Simulation summary

When the (1 0 1) surface plane of Hg2SiS4 (space group I-42m) (15.1 Å film) is calculated with PBEsol, the electron affinity (EA) is 4.7 eV.
When the (0 1 0) surface plane of Hg2Zn3Se4Te (space group R3m) (8.4 Å film) is calculated with rev-vdW-DF2, the electron affinity (EA) is 4.5 eV.
We ran HISS on a sheet of GaSe2 (space group P-1) (2 layers) and found that its electron affinity (EA) is 3.7 eV.
We ran HSE06 on the (1 0 0) surface plane of Cs2Rb2OAt2 (space group I4/mmm) (14.2 Å film) and found that its electron affinity (EA) is 1.7 eV.
When the (11-20) surface plane of CaZnSi (space group P6_3/mmc) (10.4 Å film) is calculated with r²SCAN+rVV10, the electron affinity (EA) is 3.8 eV.
When the (1 0 0) surface plane of RbSrSb (space group P4/nmm) (11.2 Å film) is calculated with HSE06, the electron affinity (EA) is 2.0 eV.
In the lab, InSe (layered, R3m) shows an electron affinity of 4.45 eV (few layers). We ran r²SCAN+rVV10 on an isolated sheet of 3R-InSe (2 layers) and found that its electron affinity (EA) is 4.5 eV.
When a sheet of Ge4SSe2Te (space group Pm) (3 layers) is calculated with r²SCAN+rVV10 (remark: doubtful), the electron affinity (EA) is 3.6 eV.
We ran r²SCAN+rVV10 on the (0 1 0) surface plane of ScAlO3 (space group P2_1/m) (9.7 Å film) and found that its electron affinity (EA) is 1.5 eV.
We ran HLE17 on a sheet of Hf3Zr2S9Te (remark: doubtful) and found that its electron affinity (EA) is 6.4 eV.
We ran PBEsol on the (0 1 0) surface plane of RbAgH2Br4 (space group I222) (12.1 Å film) and found that its electron affinity (EA) is 2.9 eV.
We ran HISS on an isolated sheet of ZnPS3 (space group P-1) (1 layer) and found that its electron affinity (EA) is 2.7 eV.
When a thin film exposing the (11-20) face of BeZnS2 (about 7 Å thick ({110} on the underlying cubic axes)) is calculated with TASK, the electron affinity (EA) is 2.2 eV.
When the (1 0 0) surface plane of BaAg2SiS2Te2 (space group C2) (17.8 Å film) is calculated with HSE12s (remark: doubtful: the cells may differ in a second way, such as a distortion that only some of them made, so their differences needn't come from the stated change), the electron affinity (EA) is 3.8 eV.
When the (1 0 1) surface plane of Lu2MoO6 (space group I-42m) (15.4 Å film) is calculated with PBEsol, the electron affinity (EA) is 3.5 eV.
We ran HSE06 on the (110) surface of Ba2CaWO6 (space group Fm-3m) (8.9 Å film) and found that its electron affinity (EA) is 2.4 eV.
We ran HISS on the (1 0 0) surface plane of CoPSe (space group P2_1/c) (11.1 Å film) and found that its electron affinity (EA) is 4.2 eV.
When the (010) surface of Mg2C3 (space group C2/m) (11.6 Å film) is calculated with HSE03, the electron affinity (EA) is 2.2 eV.
When the (101) surface of Rb2TeCl2Br4 (space group I4/m) (18.3 Å film) is calculated with LDA, the electron affinity (EA) is 4.2 eV.
When the (001) surface of LiBaGaP2 (space group C2/m) (8.3 Å film) is calculated with HISS+SOC, the electron affinity (EA) is 1.9 eV.
When an isolated sheet of ZrF4 (space group Ccce) (3 layers) is calculated with AM05, the electron affinity (EA) is 4.2 eV.
When the (1 1 0) surface plane of NaLiZnSe2 (space group C2/m) (7.6 Å film) is calculated with HSE06, the electron affinity (EA) is 2.7 eV.
We ran HSE06 on the (1 0 0) surface plane of ordered Cd0.25Zn0.75O (space group I-42m) (9.4 Å film) and found that its electron affinity (EA) is 5.8 eV.
We ran r²SCAN+D3(BJ) on an isolated sheet of WMoSe2Te2 (space group C2/m) (2 layers) and found that its electron affinity (EA) is 3.4 eV.
We ran r²SCAN+D3(BJ) on an isolated sheet of HfSeHBr (space group R3m) (3 layers) (remark: doubtful) and found that its electron affinity (EA) is 6.4 eV.
We ran PBEsol on the (1 0 0) surface plane of Cs2CuMnCl6 (space group I4/mmm) (10.8 Å film) and found that its electron affinity (EA) is 5.2 eV.
We ran HSE06 on a sheet of YPSe4 and found that its electron affinity (EA) is 4.3 eV.
When the (10-11) surface plane of Ge5Si (space group P-62m) (8.8 Å film, hydrogen-capped) is calculated with TM (remark: doubtful: the run may have ended in a false, metastable or unconverged electronic or spin state), the electron affinity (EA) is 4.3 eV.
When the (1 0 0) surface plane of PbCd4Te5 (space group Imm2) (9.2 Å film) is calculated with PBEsol, the electron affinity (EA) is 3.7 eV.
When the (11-20) surface plane of RbZnP (space group P6_3/mmc) (8.1 Å film) is calculated with r²SCAN+D4, the electron affinity (EA) is 1.9 eV.
We ran r²SCAN+D4 on the (100) surface of BaAl2S4 (space group I422) (7.7 Å film) and found that its electron affinity (EA) is 2.6 eV.
We ran PBEsol+U on the (0 1 0) surface plane of KMnF4 (space group P2_1/c) (3.8 Å film) and found that its electron affinity (EA) is 4.5 eV.